DFT-PBEsol run on sperrylite (platinum diarsenide) finished: formation energy = -0.55 eV per atom [observed: formation enthalpy -175.7 kJ/mol (powder, 298 K, torsion effusion decomposition pressures)]
DFT-PBE run on Bi3InN4 (I4/mmm) (remark: doubtful: it includes the strain energy of another functional's geometry) finished: formation energy = 0.53 eV per atom
AM05 run on Ta4WTi2C7 (Cm) (remark: doubtful: it includes the strain energy of another functional's geometry) finished: formation energy = -0.66 eV per atom
DFT-PBEsol run on TaSiGe2 (R3m) finished: formation energy = 0.63 eV per atom
DFT-r2SCAN run on ordered InP0.6As0.4 (R3m) finished: formation energy = -0.37 eV per atom
MACE-MPA-0 (machine-learned potential) run on Li8TiO6 (P6_3cm) finished: formation energy = -2.27 eV per atom
DFT-PBE run on CaOsO2S (P4/mmm) finished: formation energy = -1.22 eV per atom
BLYP run on AuCu5Sn6 (C2/m) (remark: doubtful: it includes the strain energy of another functional's geometry) finished: formation energy = 0.16 eV per atom
DFT-PBE run on In6PAs2Sb3 (Pm) (remark: doubtful: it includes the strain energy of another functional's geometry) finished: formation energy = -0.14 eV per atom
PET-MAD-S 1.6 (machine-learned potential) run on Ta2WGe6 (C222) finished: formation energy = -0.06 eV per atom
PBE+D2 run on Pd6GeSi2 (P-6) (remark: doubtful: it includes the strain energy of another functional's geometry) finished: formation energy = -0.70 eV per atom
DFT (LDA) run on Nb2MoGeSi5 (Cm) (remark: doubtful: it includes the strain energy of another functional's geometry) finished: formation energy = -0.50 eV per atom